{"formula": "Cs2CdTcCl6", "sg": "Fm-3m, No. 225", "xc": "DFT-r2SCAN", "D_calc [g cm⁻³]": 3.89, "E_coh per atom [eV atom⁻¹]": 3.19}
{"formula": "La2Hf3N6", "sg": "I4/mmm, No. 139", "xc": "DFT-r2SCAN", "heat of formation [eV atom⁻¹]": -1.63}
{"formula": "pseudobrookite cobalt dititanate", "xc": "r²SCAN+U", "calculated bandgap energy [eV]": 2.38}
{"formula": "Mg2MnMoO6", "sg": "R3", "xc": "r²SCAN+U+rVV10", "minimum of the donor d character at the valence band edge and the acceptor d character at the conduction band edge [%]": 45}
{"formula": "CsCrF4", "sg": "P-62m", "xc": "r²SCAN+rVV10", "atomic volume [A^3/atom]": 16.7, "experiment": "volume 17.28 Å³/atom (293 K, diffraction)"}
{"formula": "CsBi2F7", "sg": "C2/c", "xc": "DFT-PBE", "D_calc [g cm⁻³]": 5.67, "formation energy with respect to competing phases [meV per atom]": 35, "E_coh per atom [eV atom⁻¹]": 3.88}
{"formula": "CaPt2AuGe", "sg": "P4/nmm, No. 129", "xc": "DFT-PBE", "magnetic moment [μB/atom]": 0.00}
{"formula": "TlFeBr3", "sg": "Imma, No. 74", "xc": "r²SCAN+U+rVV10", "calculated bandgap energy [eV]": 2.37}
{"formula": "CsTaB2O6", "sg": "Pmn21, No. 31", "xc": "DFT-PBE", "calculated direct gap E_g^dir [eV]": 3.74}
{"formula": "Cs2KAcI6", "sg": "P21/c, No. 14", "xc": "r²SCAN+rVV10", "D_calc [g cm⁻³]": 4.26, "formation energy with respect to competing phases [meV per atom]": 44, "E_coh per atom [eV atom⁻¹]": 3.28}
{"formula": "Ta2O5 (ditantalum pentoxide)", "sg": "C2/m, No. 12", "xc": "DFT-r2SCAN", "D_calc [g cm⁻³]": 7.59, "formation energy with respect to competing phases [meV per atom]": 14, "E_coh per atom [eV atom⁻¹]": 7.38, "experiment": "Ta2O5 (phase not stated): density 8.2 g/cm³ (printed as specific gravity); Ta2O5 (rhombic): cohesive energy 7.1745 eV per atom (0 K)"}
{"formula": "HoB2C2", "sg": "P4/mbm", "xc": "DFT-PBE", "shear modulus [GPa]": 127, "tensile modulus [GPa]": 309}
{"formula": "NaV2F6", "sg": "P42/mnm, No. 136", "xc": "r²SCAN+U", "maximum atomic magnetic moment μ_max [μB]": 2.11, "volume magnetization μ_0M [T]": 0.52, "energy of the lowest non-ferromagnetic order relative to the ferromagnetic state [meV per magnetic atom]": 8}
{"formula": "CaTh2Ti2N6", "sg": "I4/mmm, No. 139", "xc": "DFT-r2SCAN", "magnetic moment [μB/atom]": 0.00}
{"formula": "claudetite II (arsenious oxide)", "xc": "r²SCAN+rVV10", "calculated direct gap E_g^dir [eV]": 3.86, "experiment": "band gap 4.0 eV (monoclinic)"}
{"formula": "CaMg4O5", "sg": "C2/m, No. 12", "xc": "DFT-r2SCAN", "atomic volume [A^3/atom]": 10.2}